When SrNi₂Ir₃ (P6/mmm) is calculated with DFT (PBEsol), the average volume per atom is 15.9 Å3/atom.

We ran HSEsol on Al2SiTe (I-42d) and found that its average volume per atom is 25.9 Å3/atom.

Experimentally, P (Cmce) has a volume of 19.03 Å³/atom (293 K, diffraction). When P (P-3m1) is calculated with r2SCAN+D4, the average volume per atom is 21.5 Å3/atom.

We ran r2SCAN meta-GGA on YNbNi₂Sn₂ (R3m) and found that its average volume per atom is 19.5 Å3/atom.